First-principles data

1. gray antimony (Sb): PET-OMAD-S (machine-learned potential) atomic volume 30 Å3/atom; vs experiment: volume 30.14 Å³/atom (diffraction)
2. In₃GaN₄ in Pm: DFT-PBE atomic volume 15 Å3/atom